DFT results

Crystal, Symmetry, Case, Theory, Remark, Result, lab value
monoclinic AsBiP4Y6, C2/m, "ε_[001] = +0.8%, uniaxial", PBEsol, -, electronic density of states near the Fermi level (within about 0.4 eV) 0.164 states/eV per atom; strain energy 0.505 meV/atom; longitudinal stress in uniaxial tension (+) or compression (−) 0.877 GPa, -
tetragonal AgAuCu2, P4/mmm, -, OFR2, -, formation enthalpy 0.01 eV atom⁻¹, -
monoclinic Cu2HfSe3TeZn, Cm, -, r2SCAN, doubtful: it includes the strain energy of another functional's geometry, formation enthalpy -0.64 eV atom⁻¹, -
rhombohedral CdPb3S2Se2, R3m, ε_biax = -0.75% in the (11-20) plane, GW (G₀W₀@r²SCAN), -, calculated smallest valence-to-conduction band gap at the same k-point 1.005 eV, -
BaKBiTe3, P21/m, -, r2SCAN, -, average nearest-neighbor distance at the 6-coordinate K site 3.577 Å, -
rhombohedral Ir2Ni2Pt3, R3m, -, PBEsol, -, crystal density 18.99 g/cm3; mean nearest-neighbor separation 2.578 Å; a 2.701 Å; unit-cell parameter c 45.12 Å; average nearest-neighbor distance at the 12-coordinate Ir site 2.675 Å, -
orthorhombic PbRu2Sn3, Fmm2, -, HSE06, -, formation enthalpy -0.09 eV atom⁻¹, -
β-Li3O4Ta, -, "ε_[100] = -3%, uniaxial", PBEsol, doubtful, hole eff. mass (directional harmonic avg.) 1.827 m₀, -
Tl2SnF2Cl4, C2/m, -, rev-vdW-DF2, -, V/N 24.8 A^3/atom, -
rhombohedral Bi2GaSbSe6, R3m, -, r²SCAN+D3(BJ), -, calculated energy band gap 0.34 eV, -
Y2Mo2O7, Fd-3m, at 5 GPa, PET-OMat-S (machine-learned potential), -, V/N 12.4 A^3/atom, Y2Mo2O7 (Fd-3m) at ambient pressure: volume = 12.17 Å³/atom (diffraction)
W4PtS10, C2/m, -, r²SCAN+rVV10, -, formation enthalpy -0.72 eV atom⁻¹, -
Cu3AgZn2Si2Se8, C2, -, HSE06, -, average nearest-neighbor distance at the 4-coordinate Se site 2.438 Å, -
monoclinic NbTe2, C2/m, -, r2SCAN, -, V/N 27.6 A^3/atom, volume = 26.20 Å³/atom (diffraction)
trigonal BGaP2, P3m1, -, HSE06, -, calculated energy band gap 0.94 eV, -
tetragonal Bi2CsMg2Rb, P4mm, -, PBEsol, -, hole eff. mass (directional harmonic avg.) 0.387 m₀, -